Simulation summary

| Formula | System | Functional | Calculated bandgap [eV] | measured |
|---|---|---|---|---|
| rutile (TiO2) | - | HSE06 | 3.32 | band gap = 3.0 eV (rutile, bulk) |
| 4H-CdI2 | isolated sheet, layer number N = 1 | HSE06@PBE | 3.29 | bulk CdI2 (P63mc): band gap = 3.47 eV (an indirect gap, at an unstated temperature, from the absorption edge) |